DFT results

PET-OMat-S (machine-learned potential) run on TaRuRhAl (space group P4mm) finished: polycrystalline shear modulus in the Voigt-Reuss-Hill approximation = 70.82 GPa, E_Hill = 191.0 GPa, elastic constant C11 = 282.1 GPa, elastic constant C12 = 150.6 GPa, elastic constant C13 = 190.4 GPa, elastic constant C33 = 269.0 GPa
DFT (LDA) run on rock salt SrO finished: polycrystalline shear modulus in the Voigt-Reuss-Hill approximation = 64.26 GPa, E_Hill = 160.1 GPa, elastic constant C11 = 210.4 GPa, elastic constant C12 = 52.31 GPa, elastic constant C44 = 55.92 GPa [observed: shear modulus 59 GPa (rocksalt), Young's modulus 146.9 GPa (240 K, Hill average of single-crystal elastic constants), C11 160.1 GPa (rock salt, single crystal), C12 45 GPa, C44 56 GPa (single crystal, single-crystal ultrasonics)]
DFT-PBEsol run on cubic perovskite CsHgF3 (space group Pm-3m) finished: polycrystalline shear modulus in the Voigt-Reuss-Hill approximation = 17.66 GPa, E_Hill = 48.14 GPa, elastic constant C11 = 97.57 GPa, elastic constant C12 = 39.10 GPa, elastic constant C44 = 12.44 GPa
DFT-PBEsol run on In₃P₂As (space group I-4m2, #119) finished: polycrystalline shear modulus in the Voigt-Reuss-Hill approximation = 30.34 GPa, E_Hill = 78.40 GPa, elastic constant C11 = 110.2 GPa, elastic constant C12 = 28.79 GPa, elastic constant C13 = 49.75 GPa
SevenNet-l3i5 (machine-learned potential) run on Ti₃HfCN₃ (space group P4mm, #99) finished: polycrystalline shear modulus in the Voigt-Reuss-Hill approximation = 149.4 GPa, E_Hill = 379.7 GPa, elastic constant C11 = 479.8 GPa, elastic constant C12 = 200.9 GPa, elastic constant C13 = 163.2 GPa, elastic constant C33 = 470.5 GPa
DFT-PBEsol run on MgZnO₂ (space group R-3m, #166), uniaxially strained by -1.6% along [1-100] finished: polycrystalline shear modulus in the Voigt-Reuss-Hill approximation = 86.79 GPa, E_Hill = 223.9 GPa, strain energy E_s = 2.117 meV atom⁻¹, axial stress under uniaxial loading (tensile positive) = -4.017 GPa, Hill-averaged Poisson ratio = 0.290
DFT-PBEsol run on ZnO (space group F-43m) finished: polycrystalline shear modulus in the Voigt-Reuss-Hill approximation = 39.56 GPa, E_Hill = 108.8 GPa, relative energy vs. the wurtzite polymorph = 6.82 meV atom⁻¹, Hill-averaged Poisson ratio = 0.375, longitudinal wave velocity of the polycrystalline aggregate = 5.889 km s⁻¹ [observed: ZnO (P63mc): shear modulus 45.6 GPa (polycrystal, 298 K), Young's modulus 116 GPa (ceramic, 298 K, 1.8% porosity), longitudinal speed of sound 6350 m/s; ZnO (hexagonal, P63mc): Poisson's ratio 0.358 (293 K, polycrystal average from single-crystal data)]
PET-OMAD-S (machine-learned potential) run on delafossite LaCuO₂ finished: polycrystalline shear modulus in the Voigt-Reuss-Hill approximation = 17.08 GPa, E_Hill = 48.82 GPa, elastic constant C11 = 147.2 GPa, elastic constant C12 = 108.1 GPa, elastic constant C13 = 83.85 GPa, elastic constant C33 = 190.6 GPa
PET-OMAD-S (machine-learned potential) run on Sc₄SbP₃ (space group Pm-3m, #221) finished: polycrystalline shear modulus in the Voigt-Reuss-Hill approximation = 51.24 GPa, E_Hill = 130.0 GPa, highest Γ-point phonon frequency of the simulation cell = 327.8 cm-1, ΔE_mix vs. Fm-3m ScSb and Fm-3m ScP = 103.6 meV atom⁻¹, Hill-averaged Poisson ratio = 0.269, longitudinal wave velocity of the polycrystalline aggregate = 6.256 km s⁻¹
PET-OMAD-S (machine-learned potential) run on Sn₃SiO₈ (space group Immm, #71) finished: polycrystalline shear modulus in the Voigt-Reuss-Hill approximation = 91.58 GPa, E_Hill = 238.3 GPa, highest Γ-point phonon frequency of the simulation cell = 795.9 cm-1, ΔE_mix vs. P42/mnm SnO₂ and P42/mnm SiO₂ = 82.60 meV atom⁻¹, Hill-averaged Poisson ratio = 0.301, longitudinal wave velocity of the polycrystalline aggregate = 7.079 km s⁻¹
SevenNet-0 (machine-learned potential) run on VW2MoC4 (space group Pmm2) finished: polycrystalline shear modulus in the Voigt-Reuss-Hill approximation = 129.9 GPa, E_Hill = 347.0 GPa, Hill-averaged Poisson ratio = 0.335, longitudinal wave velocity of the polycrystalline aggregate = 6.771 km s⁻¹, isotropic aggregate V_S = 3.371 km s⁻¹, Debye temperature (elastic) = 519.0 K
PET-OMAD-S (machine-learned potential) run on L12 TiIr₃ finished: polycrystalline shear modulus in the Voigt-Reuss-Hill approximation = 182.4 GPa, E_Hill = 453.9 GPa, elastic constant C11 = 467.8 GPa, elastic constant C12 = 209.2 GPa, elastic constant C44 = 229.8 GPa, Hill-averaged Poisson ratio = 0.244